Relaxed structures from a DFT study of interstitial Ru in LiTaO3 (R3c)

They can include metastable forms and reference structures, such as a clean host or a free molecule. Learned potentials proposed many of the starting structures, and made any amorphous part.

A periodic cell (Li16O48RuTa16, charge +6, atomic moments summing to 1.9 μB), relaxed in r2SCAN with forces of up to 0.12 eV/Å left:
81
Lattice="5.1374 -8.8982 0 -5.1374 -8.8982 0 -5.1374 -2.9661 -9.201" pbc="T T T"
Li -2.632 -16.291 -9.198
Li -7.66 -16.245 -9.2
Li -5.115 -11.911 -9.199
Ta -7.603 -10.329 -8.534
Ta -2.655 -10.293 -8.545
Ta -5.154 -6.023 -8.533
Ta -5.138 -14.819 -8.328
O -4.242 -19.361 -7.587
O -1.666 -11.771 -7.6
O -4.403 -4.425 -7.554
O -1.592 -15.028 -7.461
O -6.73 -11.646 -7.462
O -4.239 -10.564 -7.513
O -1.954 -8.882 -7.472
O -7.028 -8.827 -7.505
O -4.137 -7.272 -7.508
O -4.112 -16.134 -7.421
O -6.79 -15.039 -7.426
O -4.503 -13.276 -7.425
Li -5.169 -17.688 -7.001
Li -2.628 -13.41 -6.986
Li -7.622 -13.344 -6.981
Li -5.133 -8.888 -6.806
Ta -0.029 -11.831 -6.725
Ta -2.508 -16.381 -6.187
Ta -5.098 -11.768 -6.186
Ta -2.671 -7.411 -6.19
O -3.553 -17.654 -5.152
O -3.175 -14.768 -5.213
O -6.166 -13.144 -5.21
O -0.9 -13.074 -5.161
O -0.616 -10.462 -5.179
O -5.758 -10.3 -5.18
O -3.587 -8.723 -5.176
O -6.05 -7.626 -5.17
O -0.933 -7.628 -5.221
O -3.237 -5.869 -5.156
O -3.643 -3.138 -5.152
O -3.484 -12.041 -5.144
Li -5.133 -14.802 -4.914
Li -7.596 -10.325 -4.579
Li -2.641 -10.312 -4.583
Li -5.143 -6.019 -4.565
Ru 0.009 -11.858 -3.971
Ta -2.702 -13.451 -3.924
Ta -0.027 -8.702 -3.949
Ta -2.409 -4.507 -3.915
Ta -5.137 -8.885 -3.839
O 0.834 -13.312 -2.963
O -1.625 -11.853 -2.964
O 0.792 -10.453 -2.966
O -1.66 -18.051 -2.885
O -1.555 -14.594 -2.901
O -4.248 -13.513 -2.885
O -4.071 -10.191 -2.885
O -1.581 -9.155 -2.91
O -4.527 -7.317 -2.89
O 0.685 -7.343 -2.892
O -1.573 -5.807 -2.882
O -2.01 -2.904 -2.921
Li -2.532 -16.344 -2.312
Li -5.111 -11.794 -2.317
Li -2.622 -7.41 -2.305
Li 0.008 -11.866 -1.618
Ta 0 -5.919 -1.572
Ta -0.041 -14.828 -1.524
Ta 2.607 -10.399 -1.502
Ta -2.554 -10.329 -1.519
O 1.895 -8.829 -0.669
O -3.474 -6.122 -0.65
O -1.027 -16.137 -0.612
O -3.57 -11.706 -0.65
Li -5.13 -8.875 -0.622
O -3.191 -8.833 -0.597
O -0.965 -7.267 -0.604
O 1.648 -6.075 -0.606
O -0.682 -4.404 -0.608
O -0.913 -1.685 -0.591
O -0.599 -13.296 -0.522
O 1.556 -11.662 -0.525
O -0.937 -10.612 -0.529
